DFT results

Crystal	Space group	Case	Method	Remark	ω_max(Γ) [cm-1]	experiment
Cu2OSe	R-3m	-	revPBE	without LO-TO splitting	278	-
beta-tin nitride	#176	-	PBE	without LO-TO splitting	729	-
tetragonal lanthanum niobate	-	at a pressure of 9 GPa	PET-MAD-S 1.6 (machine-learned potential)	without LO-TO splitting	778	LaNbO4 (monoclinic fergusonite, C2/c) at ambient pressure: highest zone-centre phonon 803.4 cm⁻¹ (powder, 300 K, Raman spectroscopy)
Al3PAs2	#44	-	PBEsol	without LO-TO splitting	417	-
AlBN2	#156	(0001) plane strained biaxially by -2.4%, remaining dimensions unchanged	PBEsol	without LO-TO splitting	1046	-
Li2PdIn	#216	lattice fixed to that of Li2PdAl	vdW-DF2	without LO-TO splitting	411	-
ordered Ga0.2Al0.8P0.2As0.8	#160	(0001) plane strained biaxially by +2%, remaining dimensions unchanged	r2SCAN	without LO-TO splitting	428	-
Ge3Sn	P-3m1	+0.8% biaxial strain in the (0001) plane	SevenNet-l3i5 (machine-learned potential)	without LO-TO splitting	217	-
PtPdSi	#216	-	r2SCAN	without LO-TO splitting	325	-
HfAl	#187	lattice fixed to that of TiAl	PET-OMat-S (machine-learned potential)	without LO-TO splitting	395	-
Sc2InN3	P4/mmm	+4.5% uniaxial strain along [001], other dimensions held	PBEsol	without LO-TO splitting	557	-
copper(I) oxide	#224	+3% strain applied along the [111] axis	PBE+U	without LO-TO splitting	596	unstrained Cu2O (cuprite, Pn-3m): highest zone-centre phonon 605 cm⁻¹ (single crystal, infrared reflectance with Kramers-Kronig transformation)
Hf3Si3N8	#166	-	PET-OMAD-S (machine-learned potential)	without LO-TO splitting	878	-
KHgCl3	#221	-	PBE	without LO-TO splitting	214	-
MgSnCSe	#160	-1.6% strain applied along the [11-20] axis	MACE-MPA-0 (machine-learned potential)	without LO-TO splitting	584	-
FeAlO3	R32	-	MACE-MPA-0 (machine-learned potential)	not the ground state; without LO-TO splitting	555	-